Calculated properties

r2SCAN+rVV10 gives zirconium silicate [I4$_{1}$/amd] a modulus of rigidity (G) of 108 GPa and a modulus of elasticity of 280 GPa. Measurements on it find a shear modulus of 108.92 GPa (zircon, single crystal, 298 K, Hill average from single-crystal elastic constants, ultrasonic pulse) and a Young's modulus of 195 GPa (zircon, 298 K).

r2SCAN+rVV10 gives the tantalum palladium telluride Ta$_{3}$Pd$_{3}$Te$_{14}$ [P2$_{1}$/m] a calculated density of 8.04 g/cm3, a formation energy with respect to competing phases of 0 meV/atom, a cohesive energy of 4.04 eV/atom and an electronic DOS g(E$_{F}$) of 0.34 per eV per atom.

r²SCAN predicts that the (1 0 1) facet of intermetallic NbSn [Pnma] (remark: on (101), next to Nb) has a r²SCAN barrier height ΔE‡ for dissociating adsorbed H$_{2}$O of 0.60 eV and a TS energy for H$_{2}$O bond scission calculated with the r2SCAN meta-GGA of -0.242 eV.

r²SCAN gives Sc3Si [Pm-3m] a bulk modulus B$_{0}$ of 73 GPa.

HSE06 with spin-orbit coupling where it matters, over all directions gives langasite-type BNGS an electron band mass of 1.37 mₑ.

r2SCAN+rVV10 gives the titanium tin oxide Ti$_{3}$Sn$_{2}$O$_{10}$ [P4$_{2}$/mnm] a cell volume per atom of 11.0 A^3/atom.

r²SCAN predicts that the calcium zinc germanide Ca$_{2}$ZnGe [P2$_{1}$/m] has a net spin moment of 0.00 μ_B/atom.

r²SCAN predicts that the (001) surface of Pb3O2Br2 [C2/m] (remark: on (001), N next to Pb, H to O) has a r²SCAN barrier height E$_{b}$ for dissociative chemisorption of gaseous NH$_{3}$ of 1.07 eV, a r²SCAN barrier height ΔE‡ for dissociating adsorbed NH$_{3}$ of 1.36 eV, a TS energy for NH$_{3}$ bond scission calculated with the r2SCAN meta-GGA of 1.066 eV and a dissociative chemisorption energy of NH$_{3}$ with fragments on neighbouring sites at the r²SCAN level of 1.05 eV.

r2SCAN+rVV10 predicts that the (1 1 0) facet of actinium aluminum selenide Ac$_{3}$AlSe$_{6}$ [Cmc2$_{1}$] has an electron affinity χ from a semilocal functional of 3.10 eV and an ionization potential (semilocal DFT) of 5.50 eV.

HSE06 predicts that α-As$_{2}$BaZn$_{2}$ has a computed band gap of 0.78 eV. In experiments on As2BaZn2 (tetragonal ThCr2Si2-type (beta), I4/mmm), the band gap is 0.23 eV (ceramic, four-probe dc conductivity).

r2SCAN+rVV10 gives the strontium zinc oxide Sr$_{6}$Zn$_{2}$O [P2$_{1}$/c] an elongation ratio of the Wulff shape of 1.04, a flatness of the Wulff construction of 1.01, a largest {hkl} Wulff area fraction of 18 %, an area-averaged γ of the equilibrium crystal shape (ECS) of 0.559 J/m2, a formation energy of a 5-nanometer particle of -0.556 eV/atom and a Wadell sphericity of the Wulff polyhedron of 0.96.

r²SCAN predicts that N$_{28}$SSc$_{14}$Zr$_{21}$ [R$\bar{3}$] (without spin polarization) has a calculated density of 5.86 g/cm3, a cohesive energy of 6.74 eV/atom and an electronic DOS g(E$_{F}$) of 0.39 per eV per atom.

r²SCAN predicts that intermetallic Cu$_{5}$Sn$_{7}$ [I4mm] has a net spin moment of 0.00 μ_B/atom.

B3LYP predicts that ordered Ge$_{0.0625}$Si$_{0.9375}$S$_{2}$ [I$\bar{4}$] has a computed electronic band gap E$_{g}$ with SOC included of 4.28 eV, a calculated density of 2.18 g/cm3 and a formation energy with respect to competing phases of 69 meV/atom.

r²SCAN gives Sr2GaO4 [I4/mmm] a maximum atomic magnetic moment μ$_{max}$ of 0.26 μ_B, a magnetization of 0.12 T, an absolute spin polarisation at the Fermi level of 100 % and an energetic preference for ferromagnetism over the lowest-lying alternative ordering of 11 meV per magnetic atom.

r²SCAN predicts that the (3 3 1) facet of intermetallic Mg$_{3}$Ni$_{2}$Ga [Fd$\bar{3}$m] (without spin polarization) has a surface energy per unit area of 1.38 J/m2.